MgS [P3m1] by r2SCAN meta-GGA => wavenumber of the lowest-lying optical phonon at the Brillouin zone centre (negative if imaginary) 36.64 cm^-1, mean clamped-ion dielectric constant 3.760, directionally averaged long-wavelength refractive index 1.939, birefringence (n<sub>e</sub> − n<sub>o</sub>) 0.005; vs lab value: MgS (Fm-3m): refractive index = 2.271 (at 589 nm, 298 K); MgS (rock salt, Fm-3m): electronic permittivity = 5.1
Zr<sub>2</sub>CN [R-3m, No. 166], (0001) biaxial strain, ε = +1% by PET-OMat-S (machine-learned potential) => elastic strain energy 3.562 meV/atom, average in-plane normal stress (+ tensile, − compressive) 4.483 GPa
InGaAl2N4 [Pm], +2.4% biaxial strain in the (010) plane by DFT (PBEsol) => harmonic average of the effective mass of holes over crystal directions 0.475 m_e, elastic strain energy 14.94 meV/atom, average in-plane normal stress (+ tensile, − compressive) 8.403 GPa
indium arsenide (InAs), (110) biaxial strain, ε = +0.75% by r2SCAN meta-GGA => elastic strain energy 1.096 meV/atom, average in-plane normal stress (+ tensile, − compressive) 0.779 GPa
CoNi<sub>3</sub>Al<sub>8</sub> intermetallic [P4/mmm, No. 123] by SevenNet-l3i5 (machine-learned potential) => Hill-averaged shear modulus G<sub>H</sub> 27.32 GPa, Young's modulus (Voigt–Reuss–Hill average) 75.53 GPa, single-crystal elastic constant C11 147.1 GPa, single-crystal elastic constant C12 85.56 GPa, single-crystal elastic constant C13 88.78 GPa, single-crystal elastic constant C33 140.9 GPa
HgZnGaSb2 [P2/m] by DFT (PBE) => atomic volume 26.7 Å^3/atom
Bi<sub>3</sub>SbSe<sub>6</sub> [R-3m, No. 166] by GFN1-xTB (tight binding) => single-crystal elastic constant C44 7.45 GPa
indium lithium molybdenum oxide (InLiMoO<sub>4</sub>) [Cm, No. 8] by DFT (PBE) => ΔE<sub>f</sub> -1.81 eV/atom
Li2PbTa2O7 [I4/mmm] by DFT (PBE) => ΔE<sub>f</sub> -2.43 eV/atom
spinel FeCr2S4 [Fd-3m], at 2.5 GPa by LAK => magnetic moment 0.29 μ_B/atom; vs lab value: FeCr2S4 (spinel, Fd-3m) at ambient pressure: saturation moment per atom = 0.227 μB
cadmium hafnium titanium oxide (Cd<sub>2</sub>HfTiO<sub>6</sub>) [I4/m, No. 87] by vdW-DF-cx (remark: doubtful: it includes the strain energy of another functional's geometry) => ΔE<sub>f</sub> -2.56 eV/atom
indium gallium aluminum antimonide (In<sub>2</sub>GaAlSb<sub>4</sub>) [Pm, No. 6] by PET-OMAD-S (machine-learned potential) => bulk elastic modulus 45 GPa
Hf<sub>3</sub>ZrSe<sub>6</sub>Te<sub>2</sub> [Pm, No. 6] by DFT-LDA => calculated band gap 0.00 eV
platinum nickel silicide (PtNiSi) [F-43m, No. 216], at a pressure of 5 GPa by DFT (PBEsol) (remark: without LO-TO splitting) => highest optical phonon frequency at Γ 294 cm^-1
Fe2ZrO4 [Fd-3m], on the lattice of Fe2TiO4 by DFT (PBE) => density of electronic states g(E) within roughly 0.4 eV on either side of the Fermi level 0.498 states/eV per atom, spin polarization around the Fermi energy -99.79 %, maximum site-projected spin moment 3.495 μB
sodium silver bromide (NaAg<sub>4</sub>Br<sub>5</sub>) [C2/m, No. 12], +2.4% biaxial strain in (001), no Poisson relaxation by DFT (PBE) => average electron effective mass 0.23 m_e
chromium manganese gallium nitride (CrMn<sub>2</sub>GaN) [P4/mmm, No. 123], -3% biaxial strain in (001), no Poisson relaxation by DFT-LDA => density of electronic states g(E) within roughly 0.2 eV on either side of the Fermi level 0.951 states/eV per atom, spin polarization around the Fermi energy 17.52 %, maximum site-projected spin moment 0.681 μB, average in-plane normal stress (+ tensile, − compressive) -24.24 GPa
HfZrCSe [R3m, No. 160], (0001) biaxial strain, ε = -2.4% by DFT (PBEsol) (remark: doubtful) => Fermi-surface average of v<sub>F</sub> 5.227 10⁵ m/s
tungsten molybdenum selenide (WMoSe<sub>4</sub>), 2D sheet, biaxial in-plane strain ε = +1% by PBE+SOC => calculated band gap 1.30 eV
WMoS<sub>2</sub>Se<sub>2</sub> [P3m1, No. 156] by DFT (PBE) => calculated band gap 0.62 eV; vs lab value: WMoS2Se2 (alloy, P63/mmc): optical gap = 1.74 eV (nanostructure, UV-Vis absorbance)
In<sub>4</sub>S<sub>5</sub>Se [C2, No. 5], (010) biaxial strain, ε = +2.4% by SevenNet-0+D3(BJ) (machine-learned potential) => elastic strain energy 5.668 meV/atom, average in-plane normal stress (+ tensile, − compressive) 1.595 GPa
chromium telluride (Cr<sub>3</sub>Te) [Fm-3m, No. 225] by r2SCAN meta-GGA (remark: doubtful: it includes the strain energy of another functional's geometry) => ΔE<sub>f</sub> 0.68 eV/atom
K3Au3Sb2 [R-3m], +0.75% uniaxial strain along [0001] by DFT (PBE) => lattice parameter along the a axis 6.364 Å, lattice parameter c 21.90 Å, ρ 6.173 g cm⁻³, mean nearest-neighbour distance 3.078 Å, minimum distance from Au to its nearest neighbors 2.699 Å, longest Au bond length in the first coordination shell 2.699 Å; vs lab value: unstrained K3Au3Sb2 (R-3m): a = 6.198, c = 21.52 Å (diffraction)
strontium copper oxide (Sr<sub>2</sub>CuO<sub>3</sub>) [Immm, No. 71], ε_[010] = -1.5%, uniaxial by PBEsol+U => density of electronic states g(E) within roughly 0.2 eV on either side of the Fermi level 0.121 states/eV per atom